Within r²SCAN, Na₂PtS₂ (Immm) is found to have a crystal density of 5.09 g cm⁻³, an energy above the convex hull of competing phases of 17 meV per atom and a cohesive energy of the solid of 3.76 eV atom⁻¹.
Sr₂TiMoO₆ (I4/m) was studied in r2SCAN+U, where its crystal density equals 5.55 g cm⁻³ and its energy above the convex hull of competing phases equals 7 meV per atom.
Within HSE06, Bi2O2S (I4/mmm) is found to have a computed smallest valence-to-conduction band separation at the same k-point of 2.30 eV.
Within r2SCAN+U+V (U and V by linear response), MgCoF₆ (R3̄) (element: Co) is found to have a r2SCAN+U+V max. site moment of 0.97 Bohr magnetons.
Within PBEsol, harmonic, LiScTiO₄ (Imma) (element: Li) is found to have a softest optical mode frequency at q = 0 in GGA-PBEsol (negative if unstable) of -88 cm^-1, a highest Γ-point phonon frequency without LO-TO splitting (PBEsol) of 626 cm^-1, a minimum phonon wavenumber over wave vectors that double the unit cell (DFT-PBEsol, negative when imaginary) of -76 cm^-1, a largest imaginary phonon frequency from PBEsol (shown as negative, 0 if none) of -88 cm^-1 and a maximum lattice vibrational frequency at the PBEsol level of 713 cm^-1.
Within r²SCAN, LiTlAlF5 (Pc) is found to have a volume of 13.3 Å³ per atom.
ordered HfGeTe₀.₅Se₀.₅ (P4/nmm) was studied in r²SCAN, where its elastic shear modulus equals 42 GPa and its Young modulus equals 97 GPa.
Rb₆Fe₂O₅ (Cm) was studied in r²SCAN, where its crystal density equals 4.02 g cm⁻³, its energy above the convex hull of competing phases equals 0 meV per atom and its cohesive energy of the solid equals 3.57 eV atom⁻¹.
CuTeSeCl (P2₁/c) was studied in r2SCAN+D4, where its crystal density equals 5.01 g cm⁻³.
Cs₃Au₃P₂ (Cmce) was studied in HSE06, where its computed E_gap equals 1.81 eV.
MnCoNiGa (F-43m) was studied in r²SCAN, where its formation energy equals -0.37 eV atom⁻¹.
Within r2SCAN+rVV10, Cs₂RbAu₃As₂ (R3̄m) is found to have a formation energy of -0.55 eV atom⁻¹.
Within an optimally tuned hybrid, Mg4H(BH4)7 (C2) is found to have a computed E_gap of 10.14 eV.
Within HSE06, NaLiSO₄ (Cc) is found to have a computed E_gap of 7.22 eV.
BiOF (P4mm) was studied in PBE, where its volume equals 16.3 Å³ per atom. In the lab, BiOF (P4/nmm) shows a volume of 14.66 Å³/atom (diffraction).
Within r²SCAN, ScMgAg (P4/nmm) is found to have a crystal density of 4.79 g cm⁻³, an energy above the convex hull of competing phases of 15 meV per atom, a cohesive energy of the solid of 3.04 eV atom⁻¹ and a N(EF) of 0.37 per eV per atom.
ZnFeRuO₄ (Imma) was studied in r2SCAN+U, where its maximum local magnetic moment equals 3.96 Bohr magnetons, its net magnetization equals 0.92 T, its absolute DOS spin polarization at EF equals 100 % and its energetic preference for ferromagnetism over the lowest-lying alternative ordering equals 6 meV per magnetic atom.
Y4Ge2BrCl3 (R3m) was studied in HSEsol, where its formation energy equals -1.81 eV atom⁻¹.
Within r²SCAN, Zr₃N₃TeF (Cmcm) is found to have a crystal density of 5.94 g cm⁻³, an energy above the convex hull of competing phases of 44 meV per atom and a cohesive energy of the solid of 6.38 eV atom⁻¹.
WMnB (P-62m) was studied in PBE, where its bulk elastic modulus equals 312 GPa.
SmCu2O4 (C2/c) was studied in r²SCAN, where its formation energy equals -1.88 eV atom⁻¹.
Na₃GaSnO₅ (Pna2₁) was studied in r²SCAN, where its volume equals 14.5 Å³ per atom.
elpasolite Cs₂NaBiBr₆ was studied in r2SCAN+rVV10, where its crystal density equals 4.46 g cm⁻³, its energy above the convex hull of competing phases equals 8 meV per atom and its cohesive energy of the solid equals 2.97 eV atom⁻¹.
Mn₃Fe (P4/mmm) was studied in r²SCAN, where its maximum local magnetic moment equals 3.78 Bohr magnetons, its net magnetization equals 1.10 T, its absolute DOS spin polarization at EF equals 76 % and its energetic preference for ferromagnetism over the lowest-lying alternative ordering equals -156 meV per magnetic atom.
Within r²SCAN, FePS (P2₁/c) is found to have a volume of 13.2 Å³ per atom.
Ni3Be4 (R-3) was studied in r²SCAN, where its net magnetic moment μ equals 0.00 μB/atom.
VFeB (P-62m) (no spin) was studied in PBE, where its crystal density equals 6.87 g cm⁻³, its cohesive energy of the solid equals 6.08 eV atom⁻¹ and its N(EF) equals 0.98 per eV per atom.
Within PBE, ErVB₃ (P2₁/m) is found to have an elastic shear modulus of 162 GPa and a Young modulus of 375 GPa.
Within r2SCAN+rVV10, CsSb (P2₁/c) is found to have a formation energy of -0.62 eV atom⁻¹.
Within HSE06, NbOI₃ (C2) is found to have a computed smallest valence-to-conduction band separation at the same k-point of 1.57 eV.
Within an optimally tuned hybrid (PBE-based, with a spin-orbit correction), Rb3YCl6 (Fm-3m) is found to have a computed smallest vertical gap minus fundamental gap at the optimally tuned hybrid level of 0.00 eV.
Within r2SCAN+rVV10, Fe4O3(PO4)2 (P-1) is found to have a maximum local magnetic moment of 3.84 Bohr magnetons, a net magnetization of 0.00 T and an energetic preference for ferromagnetism over the lowest-lying alternative ordering of -205 meV per magnetic atom.